DFT results

With HSE, we obtain for Ce2Ho3Pa3O16 (P-4m2, #115) a volume of 13 Å³/atom.

Calculations on CsCdAs (P4/nmm, #129) with r²SCAN+rVV10 yield a volume of 31 Å³/atom.

Calculations on FeTi6GeO16 (Pmmn, #59) (element: O, face: (0 0 1)) with r²SCAN+U yield an energy of a vacancy of O in a face of -0.23 eV.

Calculations on Cu2Mg10Zn13Te24 (Pm, #6) with r²SCAN yield a volume of 30 Å³/atom.

Calculations on Nd2MgPd2 (P4/mbm) (face: (0 0 1)) with r²SCAN, with faces that a learned potential relaxed and DFT didn't yield a formation energy of a 5 nm particle, from slabs that a learned potential relaxed and DFT didn't of -0.502 eV per atom.

With HSE, we obtain for CsNdS2 (R-3m, #166) (remark: 4f levels left out) a calculated band gap of 3.0 eV.

With r²SCAN+rVV10, we obtain for a neutral vacancy on the Ag sublattice in La3AgSb2Te2 (Cc, #9) a change of the net moment by a vacancy of 0.00 μB.

With r²SCAN, we obtain for Sc2B2Cl (P63/mmc) a net moment of 0.0 μB/atom.

Calculations on NaLi7Zn4Ge4Se8S8 (P1, #1) with r²SCAN+rVV10 yield a volume of 22 Å³/atom.

With r²SCAN, we obtain for BaRh3O6 (Cmcm, #63) a volume of 15 Å³/atom.

With HSE, we obtain for Gd7LuSi6O24 (R3, #146) a calculated least direct gap of 6.53 eV, a density of 6.20 g/cm³ and an energy above competing phases of 56 meV/atom.

With r²SCAN, against HSE06's band edges, we obtain for an interstitial H atom in B4As3P (I-42m, #121) a defect's donor level, below the conduction-band bottom of 1.04 eV, a defect's acceptor level, above the valence-band top of 1.02 eV, a defect's deepest level, from the nearer band edge of 0.81 eV and a formation energy of interstitial H⁺ at the valence-band top of 2.38 eV.

Calculations on Ag47S24I(101) (P2/m, #10) with r²SCAN yield a surface energy of 0.2 J/m2.

Calculations on HfMoGa6 (Cmmm) with r²SCAN yield a density of 9.14 g/cm³, an energy above competing phases of 50 meV/atom, a cohesive energy of 3.88 eV/atom and a states at Fermi level of 0.25 per eV per atom.

Calculations on LiSc2PSe2 (P-3m1, #164) with r²SCAN+rVV10 yield a net moment of 0.0 μB/atom.

With r²SCAN+rVV10, we obtain for CsRbAl2Te4 (C2/c, #15) a density of 4.27 g/cm³, an energy above competing phases of 3 meV/atom and a cohesive energy of 3.38 eV/atom.

Calculations on Sc2OsGa(110) (Fm-3m, #225) with r²SCAN yield an adsorption energy of whole CH4 in r2SCAN of -0.14 eV.

Calculations on KY2CuSe4 (Cmcm, #63) (elements: metals) with r²SCAN+rVV10 yield an energy of the cheapest swap of two unlike atoms of 1.95 eV.

Calculations on Ba6Ta5O18(0001) (R-3m, #166) with r²SCAN yield an adsorption energy of whole H2 in r2SCAN of -0.10 eV.

Calculations on Al2CO(110) (I-42d, #122) with r²SCAN yield an ionization energy of 5.1 eV.

Calculations on M-YNbO4 with HSE yield a volume of 12 Å³/atom. Experiment gives it a volume of 12.22 Å³/atom (diffraction).

Calculations on Sr4Bi2O (I4/mmm, #139) with r²SCAN+rVV10 yield a net moment of 0.0 μB/atom.

Calculations on RaNbO3(310) (Pm-3m, #221) with r²SCAN+rVV10 yield a surface energy of 1.6 J/m2.

With RPA on RPBE's orbitals, for r²SCAN's lowest face, we obtain for TiTaMo (P3m1, #156) a surface energy by the RPA of 2.64 J/m².